First-principles data

With r2SCAN, we obtain for Al3NbMo4 (P4/mmm) (-1% biaxial strain in the (100) plane) a lattice constant c of 5.698 Å, a density of 7.465 g/cm³, a mean distance to the nearest neighbour of 2.617 Å, a shortest distance from Al to its first shell of neighbours of 2.634 Å, a longest distance from Al to its first shell of neighbours of 2.849 Å and a strain normal to the (100) plane of 0.504 %.
With r2SCAN, we obtain for NiPt (Amm2) (+1% uniaxial strain along [001], other dimensions held) a density of states within about 0.2 eV of the Fermi level of 1.050 states/eV per atom, a spin polarisation near the Fermi level of -71.18 %, a largest spin moment on one atom of 0.985 μB, an energy relative to the unstrained cell of 0.887 meV/atom and a uniaxial stress, positive in tension of 2.709 GPa. Experimentally, unstrained Ni0.5Pt0.5 (alloy, Fm-3m) has an ordered moment of 0.28 μB (for Ni, magnetic diffuse neutron scattering).
Calculations on Ca5Bi2O2 (P4/mmm) with evGW0@r2SCAN yield a calculated smallest direct gap of 2.072 eV and a median energy of the optical transitions of 5.330 eV.
With MS2, we obtain for graphite (carbon) (P63/mmc) (+1.5% uniaxial strain along [1-100]) a reflectance at 589 nm of 27.38 %, a refractive index at 589 nm of 2.505, an extinction coefficient at 589 nm of 1.230, a refractive index at 193 nm of 0.805 and an extinction coefficient at 193 nm of 0.564. In experiments on unstrained C (graphite, P63/mmc), the refractive index is 2.5 (at 589 nm).
With LDA, we obtain for AlB2N2P (P3m1) a mean electron effective mass of 0.39 electron masses.
Calculations on Rb2SnH5F (I4mm) (+2.25% uniaxial strain along [100]) with HSE06 (remark: doubtful: two programs disagree under PBEsol) yield a shortest distance from F to its first shell of neighbours of 2.174 Å and a longest distance from F to its first shell of neighbours of 2.174 Å.
Calculations on TlLiHgTe2 (I-4m2) with HSE06 yield a calculated smallest direct gap of 1.683 eV and a hole mass (harmonic mean over directions) of 0.337 m_e.
With HSE06, we obtain for Eu2AuZn2Sb3 (P63/mmc) (at 0.5 GPa) a density of states within about 0.4 eV of the Fermi level of 0.076 states/eV per atom, a spin polarisation near the Fermi level of 39.14 % and a largest spin moment on one atom of 6.712 μB.
Calculations on ErZr2Ga4 (I4/mmm) with PBEsol (remark: doubtful) yield a density of states within about 0.2 eV of the Fermi level of 1.696 states/eV per atom and a spin polarisation near the Fermi level of -48.45 %.
With DD-RSH-CAM, we obtain for Na2UO4 (Pbam) (+4.5% shear strain between [100] and [010]) a calculated band gap of 6.01 eV.
With rVV10, we obtain for C3H20N4Se10 (Fmm2) a mean electron effective mass of 0.99 electron masses.
With MS-PBEl, we obtain for TiMn2Pt (P4/mmm) (spins up-up-down-down) (remark: doubtful) an energy relative to the parallel start of 153.3 meV per Mn atom.
Calculations on hexagonal ditungsten trinitride (+1.2% uniaxial strain along [0001]) with rVV10 yield a volume of 11.7 Å³ per atom.
Calculations on Pb4GeS4Se (R3m) with r2SCAN yield a formation energy of -0.55 eV per atom.
Calculations on ordered GaTe0.5Se0.25S0.25 (R3m) with TASK yield a hole mass (harmonic mean over directions) of 0.400 m_e.
With BEEF-vdW, we obtain for Mg3Pt2In2 (R-3m) a volume of 20.0 Å³ per atom.